Q: What does DFT (r2SCAN) give for orthorhombic Al1 B4 Mg1 (space group Immm, #71)?
A: The cell parameter a is 3.039 Å, the b lattice parameter is 5.248 Å and the c-axis lattice parameter is 6.660 Å.

Task: estimate the DFT (r2SCAN) result for trigonal As2 In6 P3 Sb1 (space group P31m, #157).
Answer: cell parameter a 7.426 Å and c-axis lattice parameter 7.060 Å

Task: estimate the DFT-PBEsol result for N substituting for O (site 3 of 5) in MgZn7O8 (space group Amm2) (12.5% N).
Answer: cell parameter a 3.172 Å, b lattice parameter 12.88 Å, c-axis lattice parameter 9.220 Å, mean dopant–neighbour distance over the 4 closest atoms 1.966 Å and per-atom volume change ΔV/V0 -0.054 %

Q: What does DFT-PBE give for a Te substitutional on As in orthorhombic As1 Au1 Sr1 (space group Cmcm, #63) (ε_biaxial = +3%, strain plane (10-10) in the ordered-cell basis, doping level 1/8)?
A: The cell parameter a is 4.660 Å, the b lattice parameter is 7.776 Å, the c-axis lattice parameter is 8.864 Å, the mean dopant–neighbour distance over the 3 closest atoms is 2.870 Å and the per-atom volume change ΔV/V0 is 0.908 %.

Q: What does DFT-PBEsol give for α-quartz SiO2 (space group P3221)?
A: The cell parameter a is 4.951 Å, the c-axis lattice parameter is 5.452 Å, the density is 2.586 g/cm3, the average nearest-neighbor distance is 1.630 Å and the separation of the closest pair of atoms is 1.630 Å.
In experiments on SiO2 (P3221), a = 4.913, c = 5.405 Å (alpha-quartz, powder XRD) and the density is 2.65 g/cm³ (β-quartz (low-temperature form, trigonal), 293 K).

Task: estimate the DFT (r2SCAN) result for Cl substituting for P (next to 4 Mo and 2 Ti) in TiMoP2 (space group Imm2) (1 in 18).
Answer: cell parameter a 3.217 Å, b lattice parameter 3.291 Å, c-axis lattice parameter 11.18 Å, mean dopant–neighbour distance over the 6 closest atoms 2.537 Å and per-atom volume change ΔV/V0 0.383 %

Task: estimate the DFT (r2SCAN) result for a sheet of SnSb2Te4.
Answer: cell parameter a 4.345 Å and thickness between the outermost atoms 11.08 Å

Task: estimate the DFT-PBEsol result for a Br substitutional on S (site 2 of 2) in monoclinic In2 S2 Se1 (space group Cc, #9) (Br doping level: 12.5%).
Answer: cell parameter a 11.71 Å, b lattice parameter 6.752 Å, c-axis lattice parameter 7.135 Å, mean dopant–neighbour distance over the 4 closest atoms 2.964 Å and per-atom volume change ΔV/V0 3.744 %

Task: estimate the DFT-PBEsol result for trigonal Hf1 N3 Ti2 (space group P-3m1, #164).
Answer: cell parameter a 3.059 Å and c-axis lattice parameter 7.420 Å

Q: What does DFT-PBEsol give for In2PAs (space group I-42d)?
A: The cell parameter a is 5.973 Å, the c-axis lattice parameter is 11.94 Å, the density is 5.234 g/cm3, the average nearest-neighbor distance is 2.567 Å and the separation of the closest pair of atoms is 2.548 Å.

Task: estimate the DFT (r2SCAN) result for Ga substituting for Ti in cubic SrTiO3 (space group Pm-3m) (1 in 7).
Answer: cell parameter a 3.914 Å, mean dopant–neighbour distance over the 6 closest atoms 1.975 Å and per-atom volume change ΔV/V0 0.062 %

Q: What does DFT (r2SCAN) give for an In substitutional on Au in hexagonal Au1 Sc1 Si1 (space group P-6m2, #187) (1 of 8 replaced)?
A: The cell parameter a is 4.251 Å, the c-axis lattice parameter is 6.946 Å, the mean dopant–neighbour distance over the 3 closest atoms is 2.630 Å and the per-atom volume change ΔV/V0 is 2.272 %.

Q: What does DFT (r2SCAN) give for a Zn substitutional on Al in NaTl-type LiAl (Zn doping level: 12.5%)?
A: The cell parameter a is 6.285 Å, the mean dopant–neighbour distance over the 8 closest atoms is 2.668 Å and the per-atom volume change ΔV/V0 is -2.045 %.

Task: estimate the DFT-PBE result for Ge substituting for Si (4-fold site) in LaPt2Si2 (space group P4/nmm) (12.5% Ge).
Answer: cell parameter a 4.348 Å, c-axis lattice parameter 9.863 Å, mean dopant–neighbour distance over the 4 closest atoms 2.530 Å and per-atom volume change ΔV/V0 0.924 %

Q: What does DFT-PBEsol give for WMoRu6 (space group P-6m2)?
A: The cell parameter a is 5.440 Å and the c-axis lattice parameter is 4.318 Å.

Task: estimate the DFT-PBEsol result for orthorhombic Co1 Mn1 Ni1 Pd1 (space group Pmm2, #25).
Answer: cell parameter a 2.635 Å, b lattice parameter 3.560 Å, c-axis lattice parameter 5.203 Å, density 9.491 g/cm3, average nearest-neighbor distance 2.461 Å and separation of the closest pair of atoms 2.412 Å

Q: What does DFT (r2SCAN) give for an Y substitutional on Sr in tetragonal As2 Pd2 Sr1 (space group I4/mmm, #139) (1 of 5 replaced)?
A: The cell parameter a is 4.366 Å, the c-axis lattice parameter is 10.30 Å, the mean dopant–neighbour distance over the 16 closest atoms is 3.315 Å and the per-atom volume change ΔV/V0 is -1.447 %.

Q: What does DFT-PBE give for CaPbTi2O6 (space group I-42m)?
A: The cell parameter a is 5.503 Å, the c-axis lattice parameter is 7.932 Å, the density is 6.070 g/cm3, the average nearest-neighbor distance is 2.093 Å and the average nearest-neighbor distance around Ti (CN = 6) is 1.980 Å.

Task: estimate the DFT-PBE result for monoclinic Ga1 In1 N2 (space group Cm, #8).
Answer: cell parameter a 12.48 Å, b lattice parameter 3.388 Å, c-axis lattice parameter 5.909 Å, density 6.389 g/cm3, average nearest-neighbor distance 2.023 Å and ∠(a, c) of the conventional cell 117.8 deg

Q: What does DFT-PBEsol give for cuprite Cu2O?
A: The cell parameter a is 4.224 Å, the density is 6.304 g/cm3, the average nearest-neighbor distance is 1.829 Å and the separation of the closest pair of atoms is 1.829 Å.
When it is measured, a = 4.26 Å (cubic) and the density is 6 g/cm³ (293 to 298 K).

Task: estimate the DFT-PBEsol result for an Al substitutional on Zn in rhombohedral Ga1 In1 O4 Zn1 (space group R3m, #160) (1 of 4 replaced).
Answer: cell parameter a 3.323 Å, c-axis lattice parameter 25.64 Å, mean dopant–neighbour distance over the 4 closest atoms 1.826 Å and per-atom volume change ΔV/V0 0.204 %

Task: estimate the DFT-PBEsol result for fcc Rh.
Answer: cell parameter a 3.779 Å, density 12.66 g/cm3, average nearest-neighbor distance 2.672 Å and average nearest-neighbor distance around Rh (CN = 12) 2.672 Å
In experiments on Rh (Fm-3m), a = 3.803 Å (fcc) and the density is 12.41 g/cm³ (wrought metal).

Task: estimate the DFT-PBEsol result for L10-ordered MnGa (ε_biaxial = +1.5%, strain plane (001)).
Answer: cell parameter a 2.727 Å and c-axis lattice parameter 3.510 Å

Task: estimate the DFT-PBE result for an O substitutional on N (site 4 of 4) in trigonal Al1 Ga5 N4 P2 (space group P3m1, #156) (O doping level: 25%).
Answer: cell parameter a 3.475 Å, c-axis lattice parameter 17.00 Å, mean dopant–neighbour distance over the 4 closest atoms 2.080 Å and per-atom volume change ΔV/V0 3.422 %

Q: What does DFT-PBE give for an Au substitutional on Rh in rhombohedral Co1 Rh1 (space group R-3m, #166) (1 of 16 replaced)?
A: The cell parameter a is 2.653 Å, the c-axis lattice parameter is 12.77 Å, the mean dopant–neighbour distance over the 12 closest atoms is 2.681 Å and the per-atom volume change ΔV/V0 is 0.968 %.

Task: estimate the DFT-PBE result for Mg substituting for Ti in TiTaMo6 (space group P4/mmm) (1 in 4).
Answer: cell parameter a 4.496 Å, c-axis lattice parameter 6.370 Å, mean dopant–neighbour distance over the 8 closest atoms 2.780 Å and per-atom volume change ΔV/V0 0.294 %

Task: estimate the DFT-PBE result for HfPdSi (space group Pnma).
Answer: cell parameter a 6.594 Å, b lattice parameter 3.892 Å and c-axis lattice parameter 7.603 Å
As measured, it has a = 6.57, b = 3.874, c = 7.565 Å (diffraction, on the paper's own axes).

Q: What does DFT-PBE give for WRuN2 (space group P3m1)?
A: The cell parameter a is 5.775 Å and the c-axis lattice parameter is 5.669 Å.

Q: What does DFT (r2SCAN) give for a Pb substitutional on Al (site 2 of 3) in trigonal Al5 As6 In1 (space group P-3m1, #164) (Pb doping level: 5%)?
A: The cell parameter a is 3.811 Å, the c-axis lattice parameter is 18.48 Å, the mean dopant–neighbour distance over the 8 closest atoms is 2.907 Å and the per-atom volume change ΔV/V0 is 2.270 %.

Q: What does DFT-PBEsol give for rhombohedral Be3 Hg1 S2 Se2 (space group R3m, #160)?
A: The cell parameter a is 3.651 Å, the c-axis lattice parameter is 37.34 Å, the density is 5.196 g/cm3, the average nearest-neighbor distance is 2.185 Å and the separation of the closest pair of atoms is 2.077 Å.

Q: What does DFT-PBE give for CdGa4As4Se (space group Cm)?
A: The cell parameter a is 7.105 Å, the b lattice parameter is 4.105 Å and the c-axis lattice parameter is 17.18 Å.

Q: What does DFT-PBE give for a Sn substitutional on As (next to 6 Zr) in hexagonal As2 Hf1 Zr1 (space group P-6m2, #187) (1 of 16 replaced)?
A: The cell parameter a is 3.834 Å, the c-axis lattice parameter is 12.91 Å, the mean dopant–neighbour distance over the 6 closest atoms is 2.916 Å and the per-atom volume change ΔV/V0 is 1.228 %.